Computed values

## HfCoNiSi2 (space group I-4m2)
DFT (PBEsol) results
net spin moment: 0.1 μ_B/atom

## EuO (space group Fm-3m)
DFT (r2SCAN) results
net spin moment: 3.5 μ_B/atom
experiment: saturation moment per atom = 3.5 μB (cubic)

## CdI2-type FeBr2, 2D slab, 3 layers
r²SCAN+rVV10 results
net spin moment: 1.3 μ_B/atom

## NaMnFeAs2 (space group Cmme)
DFT (PBEsol) results
net spin moment: 0.6 μ_B/atom

## (11-20)-oriented MnZn4Se5 surface (space group R3m), 6.1 Å film
DFT (PBE) results
net spin moment: 0.5 μ_B/atom

## CuAu-type NiPt
DFT (r2SCAN) results
net spin moment: 0.6 μ_B/atom
experiment: Ni0.5Pt0.5 (alloy, Fm-3m): saturation moment per atom = 0.22 μB (average moment per atom)

## Co (space group Fm-3m)
AM05 results
net spin moment: 1.6 μ_B/atom
experiment: saturation moment per atom = 1.7 μB (fcc, bulk phase value)

## tetrataenite (NiFe), (101) slab, 8.2 Å film
DFT (PBE) results
net spin moment: 1.7 μ_B/atom